Formula	Case	Theory	Remark	Highest phonon wavenumber at q = 0 (without LO–TO splitting) [cm^-1]	measured
zincblende ZnO	(111) plane strained biaxially by +3%	BLYP	without LO-TO splitting	336	ZnO (P63mc): highest zone-centre phonon 552 cm⁻¹ (the silent B1 mode, at 10 K, by inelastic neutron scattering, on a single crystal)